NaBO2 (Cmc2_1) (-1.5% uniaxial strain along [010]) was studied in PET-OMat-S+D3(BJ) (machine-learned potential) (remark: doubtful: it relaxed to a cell whose proportions differ from the given one's by over 8%), where its mean atomic volume equals 12.9 A^3/atom. As measured, unstrained NaBO2 (R-3c) has a volume of 11.08 Å³/atom (diffraction). Within SevenNet-0+D3(BJ) (machine-learned potential), AlBN2 (P-4m2) (at 10 GPa) is found to have a mean atomic volume of 7.7 A^3/atom. Within TM, MgPt5P (P4/mmm) is found to have a mean atomic volume of 15.0 A^3/atom. Within HSE, Sc3Al2N5 (R-3m) (+2% biaxial strain in the (0001) plane) is found to have a mean atomic volume of 10.4 A^3/atom. Within r²SCAN, Y6InAgZn4 (I4/mmm) is found to have a mean atomic volume of 23.6 A^3/atom. Zn3Hg3Se5Te (P3m1) was studied in r²SCAN+SOC, where its mean atomic volume equals 26.8 A^3/atom. MgBe2SeS2 (Cc) (+1.2% uniaxial strain along [001]) was studied in SG4, where its mean atomic volume equals 17.6 A^3/atom. CoAgSn4 (P4/mmm) was studied in LAK, where its mean atomic volume equals 24.3 A^3/atom. Within GGA-PBEsol, Ta3NbRh4In2 (Amm2) is found to have a mean atomic volume of 16.6 A^3/atom. Within GGA-PBEsol, Pd is found to have a mean atomic volume of 14.6 A^3/atom. Measurements on it find a volume of 14.71 Å³/atom (diffraction). Within r²SCAN, MgCuPdZn (F-43m) is found to have a mean atomic volume of 14.2 A^3/atom. Within optB88-vdW, NaPd2H (Fd-3m) is found to have a mean atomic volume of 16.3 A^3/atom.